Crystal  Symmetry  Functional  Highest vibration at Γ, without the longitudinal shift [cm⁻¹]  Strongest Raman line between 120 and 400 cm⁻¹ [cm⁻¹]  Scattering efficiency of the strongest Raman line between 120 and 400 cm⁻¹ [10⁻⁹ per cm and steradian]  Scattering efficiency of all the Raman lines between 120 and 400 cm⁻¹, longitudinal ones aside [10⁻⁹ per cm and steradian]  Share of the strongest Raman line between 120 and 400 cm⁻¹ in the spectrum's area [%]  experimental value
NaReO4  No. 88  r2SCAN  991  339  98.8  270.0  13  -
double perovskite Cs2NaYCl6  -  r2SCAN+rVV10  295  125  91.1  119.1  76  highest zone-centre phonon = 285 cm⁻¹ (Raman spectroscopy)